Computed values

TlNi2S3 (R-3m) by HSE06 -> computed least direct gap 1.35 eV, computed band gap with spin-orbit coupling 1.25 eV, computed least direct gap with spin-orbit coupling 1.34 eV
monoclinic TmCrCl6 (C2, No. 5) by HSE06 (remark: 4f levels left out) -> computed least direct gap 4.16 eV
rhombohedral Cs3SbF6 (R3, No. 146) by HSE06 -> computed least direct gap 5.96 eV, computed band gap with spin-orbit coupling 5.81 eV, computed least direct gap with spin-orbit coupling 5.92 eV
orthorhombic Zr3N4 (trizirconium tetranitride) (Pnma, No. 62) by HSE06 -> computed least direct gap 1.98 eV, computed band gap with spin-orbit coupling 1.97 eV; vs experiment: band gap = 1.8 eV (optical absorption); Zr3N4 (cubic Th3P4 type, I-43d): band gap = 1.6 eV (direct; spectroscopy combined with theory, soft X-ray spectroscopy)
tetragonal BaCu2O4 (I4_1/a, No. 88) by HSE06 -> computed least direct gap 2.25 eV, computed band gap with spin-orbit coupling 2.23 eV
tetragonal CeThO4 (P4/mmm, No. 123) by HSE06 -> computed least direct gap 3.37 eV, computed band gap with spin-orbit coupling 3.12 eV, computed least direct gap with spin-orbit coupling 3.25 eV
monoclinic LiInPu2Cl8 (P2/m, No. 10) by HSE06 -> computed least direct gap 2.53 eV
MgIn2Se4 (P-42m) by HSE06 -> computed least direct gap 2.06 eV, computed band gap with spin-orbit coupling 1.93 eV, computed least direct gap with spin-orbit coupling 1.93 eV